tetragonal TiNbCN [I-4m2] by RPBE => electronic density of states near the Fermi level (within about 0.4 eV) 0.346 states/eV per atom
trigonal In5AlN6 (indium aluminum nitride) [P3m1], C_N center (site 6 of 6), 1 in 18 by SevenNet-0 (machine-learned potential) => substitutional energy 2.4 eV
monoclinic In2GaAsP2 [Cc] by PBEsol => E_form -0.3 eV per atom
rhombohedral GeBiSbTe4 [R3m], 2D sheet, 1 layer by r2SCAN+rVV10 (remark: doubtful) => electron affinity χ 4.2 eV
rhombohedral Al4HfZrC5 (aluminum hafnium zirconium carbide) [R3m] by LDA => electronic density of states near the Fermi level (within about 0.4 eV) 0.156 states/eV per atom
hexagonal TiSSe [P63mc], 2D sheet, 2 layers by PBE+D3(BJ) => theoretical E_g^dir 0.667 eV
monoclinic SnGeBi2Sb2Te8 [P2] by r2SCAN => E_form -0.1 eV per atom
Si2CGe [Pmm2] by PBEsol => electronic density of states near the Fermi level (within about 0.4 eV) 0.135 states/eV per atom
hexagonal MoSSe [P63mc], 2D sheet, 3 layers by PBE0@PBE => theoretical VBM–CBM gap 1.4 eV; vs experiment: MoSSe (Janus 1H monolayer, P3m1): optical gap = 1.75 eV (monolayer, 77 K, photoluminescence)
tetragonal Co-Ag compound Co3Ag [I4/mmm] by PW91 => electronic density of states near the Fermi level (within about 0.2 eV) 1.326 states/eV per atom, avg. Fermi velocity v_F 2.552 10⁵ m/s, spin polarization around the Fermi energy -77.59 %, maximum local spin moment 1.763 μB
LuH2, (111) film, about 14 Å thick, with N for the outermost H by PBE => electronic density of states near the Fermi level (within about 0.2 eV) 0.613 states/eV per atom
orthorhombic Ti-Nb-Mo compound TiNbMo2(010) [Imm2], 8.8 Å film by r2SCAN+rVV10 => electronic density of states near the Fermi level (within about 0.2 eV) 1.002 states/eV per atom
orthorhombic ordered Hf0.5Ti0.5Si2(010) [Amm2], 5.4 Å film by PBEsol => electron work function 4.3 eV
orthorhombic Ni-Cu-Sn compound Ni3Cu3Sn2 [Pmm2], Pt_Cu center (site 2 of 2), 1 in 12 by PET-OMat-S (machine-learned potential) => substitutional energy -0.6 eV
CuPt-ordered InGaAs2 [R3m], neutral As-on-In antisite, 28-atom cell by mBJ (remark: doubtful) => net spin magnetisation per cell 0.000 μB
monoclinic MgCd2ZnS3O [Pm] by PBE => average distance d_avg from O to the 2 nearest atoms 2.039 angstrom, average distance d_avg from S to the 2 nearest atoms 2.399 angstrom
α-cristobalite SiO2(100) [P41212], 10.1 Å film by PBE0@PBE => electron affinity χ 3.4 eV; vs experiment: SiO2 (amorphous): electron affinity = 0.9 eV (300 K, approximate)
Co-Cu-Al compound CoCuAl, thin (100)-oriented layer, about 7 Å thick, with Ti for the outermost Al by vdW-DF => electronic density of states near the Fermi level (within about 0.2 eV) 0.793 states/eV per atom, spin polarization around the Fermi energy -27.89 %, maximum local spin moment 1.207 μB
orthorhombic MgZnSSe [Pmm2], Sb_Zn center, 1 in 8 by PBE => theoretical largest energy gap near the Fermi level 1.044 eV, theoretical energy separation between the highest filled and lowest empty states 0.262 eV
monoclinic AlTaO4 (aluminum tantalum oxide) [C2/m], (110) facet, 3.6 Å film by LAK (remark: doubtful: it includes the strain energy of another functional's geometry) => surface energy γ 1.0 J/m²
monoclinic SnSi3CGe3(010) [Cm], 3.8 Å film by BLYP => electron work function 4.5 eV
PtS2 [P-3m1], sheet, 2 layers by r2SCAN => E_vac − E_VBM 5.7 eV
tetragonal TaNbN (tantalum niobium nitride) [P4/nmm] by PET-MAD-S 1.6 (machine-learned potential) => mean atomic volume 13 Å³ per atom
trigonal Co-Au-Cu-Sn compound CoAu3Cu2Sn6(10-10) [P-3m1], 10.8 Å film by PBEsol => surface energy γ 0.9 J/m²
CrF2 [P21/c], (001) surface, 7.1 Å film by PBE => surface energy γ 0.9 J/m²
TaNb2C3 [P-3m1], W substituting for Nb, 1 in 8 by rSCAN => electronic density of states near the Fermi level (within about 0.4 eV) 0.330 states/eV per atom
Si5GeSn4 [Cm] by r2SCAN => lattice parameter along the a axis 21.68 angstrom, length of lattice vector b 4.151 angstrom, unit cell dimension c 5.920 angstrom, angle β between the conventional lattice vectors a and c 105.4 °
HfTaSe4, Cl substituting for Se (next to 1 Hf and 2 Ta) in a sheet, 12.5% Cl by PBEsol => electronic density of states near the Fermi level (within about 0.4 eV) 0.396 states/eV per atom
triclinic CaZn2P2 (calcium zinc phosphide) [P-1], v_Ca^{0} center, under +1.5% of biaxial strain in the (10-10) plane, 30-atom cell, from the pure elements by PET-OMAD-S (machine-learned potential) => ΔE_f 4.4 eV
MgCd2HgTe4 [Cm], Cu substituting for Cd (site 2 of 2), 25% Cu by SCAN => theoretical largest energy gap near the Fermi level 0.721 eV, theoretical energy separation between the highest filled and lowest empty states 0.000 eV
B20 CoSi by PBE (remark: doubtful: it includes the strain energy of another functional's geometry) => E_form -0.6 eV per atom; vs experiment: formation enthalpy = -95 kJ/mol, or -0.49 eV per atom (give or take 0.021, at 298 K, by Knudsen effusion mass spectrometry)
trigonal Mg2ZnO3 (magnesium zinc oxide) [P-3m1], Bi_Mg center (site 3 of 3), 1 in 16 by r2SCAN => substitutional energy 8.9 eV